Sn2SiGeO8 (No. 119); PBEsol; V/N: 11.1 Å³ per atom
Ca2AsF (Pmmn); PET-MAD-S 1.6 (machine-learned potential); V/N: 22.4 Å³ per atom
IrRuGe4 (No. 123); PBEsol; V/N: 17.0 Å³ per atom
Sr2FeO2F2 (No. 139); r²SCAN; V/N: 14.7 Å³ per atom
Pd4Al3In5 (P-43m); LDA; V/N: 19.2 Å³ per atom
NiHf (No. 11); BEEF-vdW; V/N: 16.4 Å³ per atom
In5Ga2Sb3As4 (No. 160); BEEF-vdW; V/N: 31.5 Å³ per atom
HfZr3Cu2 (No. 99); r²SCAN; V/N: 19.1 Å³ per atom
Cs2TeO4 (cesium tellurate) (No. 121); SevenNet-0+D3(BJ) (machine-learned potential); V/N: 33.7 Å³ per atom
In2SbP (No. 115); LDA; V/N: 29.0 Å³ per atom
SnTe2 (tin ditelluride) (No. 164); rVV10; V/N: 32.8 Å³ per atom
W2IrCo (No. 139); MACE-MPA-0 (machine-learned potential); V/N: 14.1 Å³ per atom
TiAl5 (No. 167); PET-OMAD-S (machine-learned potential); V/N: 15.8 Å³ per atom
Sr2Ru4Ge2AsP (No. 38); AM05; V/N: 18.3 Å³ per atom
Ga2NP (No. 160); PET-MAD-S 1.6 (machine-learned potential); V/N: 15.6 Å³ per atom
Mg2GeO4 (magnesium orthogermanate) (No. 122); r²SCAN; V/N: 12.1 Å³ per atom; vs experiment: Mg2GeO4 (Fd-3m): volume 10.01 Å³/atom (diffraction)
BaCo2B2 (No. 139); r²SCAN; V/N: 14.9 Å³ per atom
Au3Pd2In (No. 187); MS-PBEl; V/N: 17.0 Å³ per atom
3R-tungsten disulphide, at 0.5 GPa; HSE06+D3(BJ); V/N: 16.5 Å³ per atom; vs experiment: WS2 (R3m) at ambient pressure: volume 17.74 Å³/atom (diffraction)
Ti4Bi2Sb5As (No. 38), +1.2% biaxial strain in the (010) plane; HSEsol; V/N: 21.0 Å³ per atom
CsRbSn2O3 (C2); r²SCAN; V/N: 24.8 Å³ per atom
Zn3Se2Te (Imm2); PBEsol; V/N: 24.1 Å³ per atom
CdZn3Te4 (No. 160); BEEF-vdW; V/N: 31.9 Å³ per atom
ZnHfN2 (No. 122); AM05; V/N: 13.3 Å³ per atom